[vdW-DF-cx] orthorhombic platinum digermanide (PtGe2) (space group Pnnm, No. 58): density of states within about 0.4 eV of the Fermi energy = 0.386 states/eV per atom
[PBE] tetragonal MoGeSi (space group I4mm, No. 107), (100) surface, film 6.6 angstroms in thickness: E_vac − E_F = 4.62 eV
[LDA] hexagonal gallium telluride: ΔH_f = -0.30 eV per atom [observed: GaTe (C2/m): formation enthalpy -0.40421 eV/atom (298 K, calorimetry)]
[PBEsol] orthorhombic tungsten molybdenum silicide W2MoSi6 (space group C222, No. 21), substitutional Ta impurity at the Mo site (TaMo), 1 out of 4: substitutional energy = 0.03 eV
[HSE06@PBE] zinc telluride (ZnTe), slab model of the (10-10) surface, about 11 Å thick, with selenium in place of the outermost tellurium: E_vac − E_CBM = 3.50 eV
[HSE06] trigonal VSi3C4 (space group P3m1, No. 156): largest local magnetic moment (spin contribution) = 0.807 μB
[LDA] hexagonal diamond tin, (10-10) surface, 8.0 Å film with H-terminated surfaces: calculated minimum vertical band gap = 0.561 eV [observed: bulk Sn (Fd-3m): band gap 0 eV (at an unstated temperature)]
[r2SCAN] rock-salt sodium fluoride (space group Fm-3m, No. 225): average volume per atom = 12.1 Å^3/atom [observed: volume 12.49 Å³/atom (341 K, diffraction)]
[PBEsol] tetragonal cesium iron arsenide CsFe2As2 (space group I4/mmm, No. 139), (101) surface, film 10.8 angstroms in thickness: net magnetic moment μ = 0.48 μB per atom
[LDA] Y3In2N5 (space group R-3m), (11-20) surface, 3.4 Å film: ionization potential = 4.02 eV
[r2SCAN] orthorhombic hafnium titanium silicide HfTiSi4 (space group Amm2, No. 38): density of states within about 0.2 eV of the Fermi energy = 0.204 states/eV per atom
[PBEsol] ullmannite nickel antimony sulfide, (001) surface, film 11.7 angstroms in thickness: density of states within about 0.2 eV of the Fermi energy = 0.431 states/eV per atom
[optB88-vdW] delta′-NbN (space group P63/mmc), Ta substituting for Nb, 25% Ta: density of states within about 0.4 eV of the Fermi energy = 0.204 states/eV per atom
[HSE06@PBE] In2Al3GaSe4S2, sheet (remark: doubtful): ionization potential = 6.31 eV
[PBE] cubic Ca3PCl3 (space group Pm-3m, No. 221), neutral Cl vacancy (VCl), cell size N_atoms = 28 (remark: doubtful): net μ_spin per cell = 0.999 μB
[PET-OMAD-S (machine-learned potential)] cubic Rb2SbCl6 (space group Fm-3m, No. 225), (111) surface, film 17.5 angstroms in thickness: surface energy = 0.05 J m-2